Calculated properties

## Co$_{4}$Sn$_{3}$Ge$_{3}$Te$_{6}$ (R$\bar{3}$, rhombohedral), (21$\bar{3}$1) surface plane, treated as non-magnetic
r2SCAN meta-GGA results
surface energy σ: 0.9 J m⁻²

## α-PbO2-type stannic oxide (Pbcn, orthorhombic)
r2SCAN with independent particles and G0W0's gap results
Abbe coefficient: 35.6
polarization-dependent absorption edge shift: 0.49 eV
independent-particle electronic dielectric constant: 3.71
theoretical maximum solar cell efficiency for a film 500 nm thick: 0.5 %
abs. coeff. (589 nm): 0.00 per μm
lab value: SnO2 (rutile, P42/mnm): electronic permittivity 4 (directional average)

## La$_{2}$Y (Cmcm, orthorhombic)
r2SCAN meta-GGA results
theoretical energy gap: 0.0 eV

## Nb$_{4}$CAs$_{3}$ (P6$_{3}$/mmc, hexagonal), (10$\bar{1}$2) surface plane
r2SCAN meta-GGA results
surface energy σ: 2.1 J m⁻²

## AlB2-type HfB2 (P6/mmm)
r2SCAN meta-GGA results
formation energy: -1.1 eV per atom
lab value: formation enthalpy -328.5 kJ/mol (298 K, fluorine bomb calorimetry)

## BiAu$_{2}$SbTe$_{2}$ (Cc, monoclinic)
r2SCAN+rVV10 results
formation energy: -0.1 eV per atom

## CdBe4Se5 (I-4m2), temperature: 300
Boltzmann equation in r2SCAN+rVV10 results
orientation-averaged phonon thermal conductivity at 300 K from r²SCAN Boltzmann transport calculations: 13.35 W m-1 K-1
lattice thermal conductivity along the least conductive direction at 300 K (dispersion-corrected r2SCAN): 5.39 W m-1 K-1
lattice thermal conductivity anisotropy κ$_{max}$/κ$_{min}$ at 300 K (dispersion-corrected r2SCAN): 3.2
r2SCAN+vdW average phonon linewidth-to-frequency ratio at 300 K: 0.6 %
wave-like tunneling fraction of the lattice thermal conductivity at 300 K from the Boltzmann transport equation with r2SCAN: 0.76 %

## AgCu$_{2}$TaSe$_{4}$ (P$\bar{4}$2m, tetragonal), temperature: 600, bands: hse06, carriers: holes, doping: 19
AMSET without the carriers' screening of phonons (r2SCAN's bands fitted to HSE06's, with spin-orbit coupling) results
thermoelectric power from AMSET for 10¹⁹ holes/cm³ at 600 K: 456 uV/K
p-type PF_max (AMSET, 600 K): 22.5 μW/(cm K²)
doping-optimised p-type AMSET power factor along the most favourable axis at 600 K: 27.5 μW/(cm K²)
best-to-worst-axis S²σ ratio at 600 K from AMSET, at the hole concentration that maximises the best-axis S²σ: 1.4
ZT_max (p-type, T = 600 K, κ$_{ph}$ assumed): 0.85

## Sr$_{2}$AlSbO$_{6}$ (Fm$\bar{3}$m, cubic)
r2SCAN meta-GGA results
formation energy: -2.8 eV per atom

## Al$_{2}$WN$_{4}$ (R$\bar{3}$, rhombohedral)
r2SCAN meta-GGA results
shear modulus: 63 GPa
E-modulus: 170 GPa

## CaPtO3 (Cmcm), temperature: 300
Boltzmann equation in r2SCAN results
orientation-averaged phonon thermal conductivity at 300 K from r²SCAN Boltzmann transport calculations: 26.59 W m-1 K-1
smallest eigenvalue of the κ$_{L}$ tensor at 300 K (r2SCAN-BTE): 12.09 W m-1 K-1
anisotropy factor κ$_{lat}$(max)/κ$_{lat}$(min) at T = 300 K from the BTE with the r2SCAN meta-GGA: 3.78
mean phonon Γ/ω at 300 K (r2SCAN BTE): 0.73 %
wave-like tunneling fraction of the lattice thermal conductivity at 300 K from the Boltzmann transport equation with r2SCAN: 0.76 %

## hafnium titanate (I4$_{1}$/a, tetragonal)
r2SCAN meta-GGA results
theoretical energy gap: 3.7 eV
lab value: HfTiO4 (orthorhombic, Pbcn): optical gap 3.42 eV (film, as deposited, indirect allowed transition, XPS Hf:Ti 0.48:0.52, optical absorption)